First-principles data

GGA-PBE run on NbTaV2O8 [Pm], +1.5% biaxial strain in the (001) plane finished: computed band gap = 0.0 eV
RPBE+U run on HgBa2MnO4 [P4/mmm] finished: magnetic moment = 0.4 μB per atom
WC run on Cs2AuBiBr6 [P4/mmm] finished: bulk modulus = 27 GPa
r²SCAN run on SrPb3 [Pm-3m] finished: lattice constant a = 5.010 Å, density = 9.367 g/cm³, mean distance to the nearest neighbour = 3.542 Å, shortest distance from Pb to its first shell of neighbours = 3.542 Å, longest distance from Pb to its first shell of neighbours = 3.542 Å
GGA-PBE run on manganomanganic oxide [I41/amd], -2.25% uniaxial strain along [001], other dimensions held (remark: not the ground state) finished: mean distance to the nearest neighbour = 1.962 Å, shortest distance from O to its first shell of neighbours = 1.952 Å, longest distance from O to its first shell of neighbours = 2.021 Å
r²SCAN run on GeBi2Te4, two-dimensional (2D) nanosheet, +3% biaxial strain in its plane finished: computed band gap = 0.2 eV
GGA-PBEsol run on Pt3Pd3Sb2 [I-4m2] finished: computed band gap = 0.0 eV
PET-OMat-S (machine-learned potential) run on Nb3AsP2 [Fdd2] finished: shear modulus (Hill average) = 98.33 GPa, Young's modulus (Hill average) = 248.7 GPa, energy relative to the C2 order = 5.914 meV/atom, Poisson's ratio (Hill average) = 0.265, longitudinal speed of sound in a polycrystal = 6.685 km/s, transverse speed of sound in a polycrystal = 3.783 km/s
WC run on TaSiCSn [P3m1], at 20 GPa finished: density of states within about 0.4 eV of the Fermi level = 0.632 states/eV per atom
LDA run on HfVS4, two-dimensional (2D) nanosheet finished: work function = 5.9 eV
PBE+D3(BJ) run on β-trisilicon tetranitride, started as P63/m (remark: doubtful: it includes the strain energy of another functional's geometry) finished: formation energy = -1.3 eV per atom; vs expt.: formation enthalpy = -828 kJ/mol (powder, 298.15 K, fluorine combustion calorimetry)
PET-OMAD-S (machine-learned potential) run on SbAlNP [R3m] finished: elastic constant C11 = 182.0 GPa, elastic constant C12 = 98.65 GPa, elastic constant C13 = 26.66 GPa, elastic constant C33 = 156.3 GPa, elastic constant C44 = -9.23 GPa